Computed values

TM gives KSc2BiO6 (space group R3) (at a pressure of 8 GPa) a volume of 13 Å³/atom.

DFT (LDA) predicts that ordered Mg0.5Zn0.5O (space group P-6m2) (+2.4% axial strain in the [1-100] direction) has a volume of 11 Å³/atom.

rMS-RPBEl predicts that CaIrAs (space group P-6m2) has a volume of 22 Å³/atom.

CHGNet 0.3.0 (machine-learned potential) predicts that DyNi2O6 (space group P-31m) has a volume of 11 Å³/atom.

PET-OMat-S (machine-learned potential) predicts that Ga3B2P5 (space group R3m) has a volume of 17 Å³/atom.

PBEsol+U predicts that PbTiO3 (space group Imma) has a volume of 13 Å³/atom. As measured, PbTiO3 (P4mm) has a volume of 12.68 Å³/atom (298 K, diffraction).

r2SCAN+rVV10 predicts that L12 VPt3 (+1.5% axial strain in the [001] direction) has a volume of 15 Å³/atom. Measurements on unstrained VPt3 (Pm-3m) find a volume of 14.59 Å³/atom (diffraction).

PET-OMat-S (machine-learned potential) predicts that SrZnGa (space group Imm2) has a volume of 24 Å³/atom.